According to DFT-r2SCAN, HgAgSbO4 (I-4) has a density of 6.887 g/cm³, a mean distance to the nearest neighbour of 2.010 Å, a lattice constant a of 6.101 Å, a lattice constant c of 6.403 Å and a mean distance from the Hg site to its 4 nearest neighbours of 2.271 Å.
According to DFT-HSE06, Cd2ZnTe3 (P3m1) (+0.5% biaxial strain in the (0001) plane) has a volume of 33.4 Å³/atom.
According to rev-vdW-DF2, Ga2PN (P4/mmm) (biaxial ε∥ = +2.4%, (001) plane) has a volume of 14.1 Å³/atom.
According to DFT-r2SCAN, Mg2BaAs2O8 (R-3) has a static dielectric constant of 10.2.
At the PET-OMat-S (machine-learned potential) level, Mn6V3NbTa2 (Cmmm) (biaxial ε∥ = +3%, (010) plane) (remark: without LO-TO splitting) shows a highest zone-center phonon frequency of 308 cm-1.
According to PET-MAD-S 1.6 (machine-learned potential), Ag2Ca3 (P-3m1) has a formation energy of -0.20 eV/atom.
At the DFT (LDA) level, Ca4Bi2O (I4/mmm) (+1.5% shear strain between [100] and [001]) shows a calculated band gap of 0.63 eV.
At the DFT-r2SCAN level, CuBC4N4 (P-43m) (-2.4% biaxial strain in the (001) plane) shows a density of 1.913 g/cm³, a mean distance to the nearest neighbour of 1.272 Å, a shortest distance from C to its first shell of neighbours of 1.152 Å, a longest distance from C to its first shell of neighbours of 1.152 Å and a strain normal to the (001) plane of 4.115 %. Experimentally, unstrained CuBC4N4 (P-43m) has a density of 1.94 g/cm³ (experimental density, not X-ray).
At the DFT-r2SCAN level, Ga3B4As7 (R3m) shows a formation energy of -0.05 eV/atom.
According to DFT-HSE06, FeN4 (P-1) (biaxial ε∥ = -2%, (001) plane) has a net magnetic moment of 0.00 μB/atom.
At the PBEsol+SOC level, TiTaGaC (P-3m1) shows a density of states within about 0.2 eV of the Fermi level of 0.307 states/eV per atom.
According to vdW-DF-cx, Pb2HfGeO8 (Cmm2) (remark: doubtful: it includes the strain energy of another functional's geometry) has a formation energy of -1.82 eV/atom.
At the DFT-PBEsol level, HfZnLaAs3 (P21/m) shows an elastic Debye temperature of 281.6 K.
According to PET-OMat-S (machine-learned potential), Nb2ZnC (P63/mmc) (+2% biaxial strain in the (10-10) plane, other dimensions held) has a lowest optical phonon at the zone centre (negative if imaginary) of 52.94 cm⁻¹.
At the BLYP level, HfGe (Pnma) shows a calculated band gap of 0.00 eV. Experiment gives HfGe (Pnma) a band gap of 0 eV (metallic, no gap).
At the DFT (LDA) level, Rb2CdF6 (Fm-3m) shows a formation energy of -2.21 eV/atom.